[PBEsol] trigonal CuGaSSe (P3m1): DOS near EF (about ±0.2 eV) = 0.250 states/eV per atom, Fermi-surface average of vF = 2.445 10⁵ m/s
[LDA] trigonal SnSSe (P3m1), atomically thin sheet, 1-layer-thick film: cleavage energy = 0.2 J m⁻²
[PBEsol] rhombohedral ScYO3 (R32): ρ = 4.699 g/cm^3, avg. NN distance rNN = 2.141 Å, a-axis lattice constant = 5.549 Å, unit-cell edge length c = 14.46 Å, mean Y–neighbor distance (6 nearest neighbors) = 2.264 Å [experiment: ScYO3 (perovskite, Pnma): density 4.931 g/cm³ (from unit-cell volume)]
[PBEsol] orthorhombic WMoGeSi3(010) surface (Amm2), 9.1 Å thick: DOS near EF (about ±0.2 eV) = 0.472 states/eV per atom
[PBE] orthorhombic RbTlTe (Pnma), neutral Tl(Rb), cell size N_atoms = 24: calculated maximum gap around the Fermi energy = 1.260 eV, calculated electronic gap between occupied and empty levels = 1.260 eV
[r2SCAN+rVV10] tetragonal SnPb3O4 (I4mm), atomically thin sheet, 3L: calculated E_gap = 1.0 eV
[PBE+D4] trigonal SrZnAlSi2 (P3m1): average volume per atom = 22 Å³ per atom
[PBE] rhombohedral Zn5CdS2Se4 (R3) (remark: doubtful: it includes the strain energy of another functional's geometry): formation energy = -0.7 eV atom⁻¹
[LDA] tetragonal PbTe (lead telluride) (I4/mmm), neutral V(Pb), +1% biaxial strain in the (001) plane, 32-atom supercell: maximum site-projected spin moment = 0.000 Bohr magnetons
[PBE] δ-molybdenum mononitride (P63mc), neutral C(i), cell size N_atoms = 32: largest host-atom relaxation distance = 0.819 Å
[LDA] Cu3Al2, slab model of the (001) surface, approximately 10 Å in thickness, {103}-oriented in the parent tetragonal frame, cobalt in place of the outermost aluminum: work function = 4.9 eV
[HSE06] tetragonal BiCuSeO(100) surface (P4/nmm), 7.8 Å thick: calculated E_gap = 1.2 eV [experiment: bulk BiCuSeO (P4/nmm): band gap 0.82 eV (powder, infrared diffuse reflectance)]
[PBEsol] orthorhombic CrFeB2 (Pmc21): net magnetization = 0.5 μB/atom
[PBE] Hf2Zr3C2N3 (Immm), (010) surface, 6.8 Å film: DOS near EF (about ±0.2 eV) = 0.238 states/eV per atom
[optB88-vdW] NaLi2C3 (Imm2): electron band mass = 0.79 m_e
[rev-vdW-DF2] cubic SnGe3Se4 (Pm-3m): average volume per atom = 24 Å³ per atom
[r2SCAN] tetragonal TaNbRu2 (P4/mmm) (remark: doubtful): Fermi-surface average of vF = 3.965 10⁵ m/s
[PET-OMat-S (machine-learned potential)] trigonal InGaNAs (P3m1): lowest q = 0 optical phonon frequency ν_opt (minus sign if imaginary) = 71.22 cm^-1
[PBEsol] rhombohedral ReAg2Cl6 (R-3), neutral V(Ag), vs. pure elements, 36 atoms/cell (remark: not the ground state; doubtful: it includes the strain energy of another functional's geometry): formation enthalpy = 0.2 eV
[PBEsol] orthorhombic HfSnS4(110) surface (Imma), 7.7 Å thick: IP = 6.2 eV
[PBEsol] MgCdTe2 (P3m1), Sb substituting for Mg, 1 in 9 (remark: doubtful): substitutional energy = 3.2 eV
[PBEsol] B27 iron monoboride(001) surface, 4.0 Å thick: surface formation energy = 3.2 J m⁻²
[r2SCAN] triclinic Hf2Ta3Nb3C8 (P1), neutral Hf(Nb) (site 1 of 3), vs. pure elements, 32 atoms/cell: formation enthalpy = -0.9 eV
[HSE03] trigonal C2Si(11-20) surface (P3m1), 4.4 Å thick: IP = 5.2 eV
[WC] monoclinic VMoCoNi3 (C2) (remark: doubtful: it includes the strain energy of another functional's geometry): mixing energy relative to VMoNi4 and VMoCo4 in the C2/m structure = 4.451 meV per atom
[r2SCAN+rVV10] tetragonal Ti2CTe2 (I4/mmm), P(Te), substitution level 1/10: DOS near EF (about ±0.4 eV) = 0.526 states/eV per atom
[PBE] tetragonal WTaO4 (P-421m): formation energy = -2.2 eV atom⁻¹
[HSEsol] ScBi2SbTe6, Ga substituting for Bi (site 2 of 2) in a sheet, 1 in 4: calculated maximum gap around the Fermi energy = 1.215 eV, calculated electronic gap between occupied and empty levels = 1.215 eV
[PBE+D3(BJ)] alpha-tin monoxide (P4/nmm), atomically thin sheet, 4L: electron affinity χ = 3.9 eV [experiment: SnO (P4/nmm): electron affinity 3.8 eV (printed film about 4 nm thick, UPS)]
[PBEsol] GeAsSe, neutral V(Se) in a sheet, cell size N_atoms = 24 (remark: doubtful): IP = 5.6 eV
[BLYP+D3(BJ)] zincblende cadmium selenide(110) surface, 17.2 Å thick: surface formation energy = 0.6 J m⁻²
[optB88-vdW] trigonal HfSSe (P3m1), atomically thin sheet, 2L: cleavage energy = 0.4 J m⁻²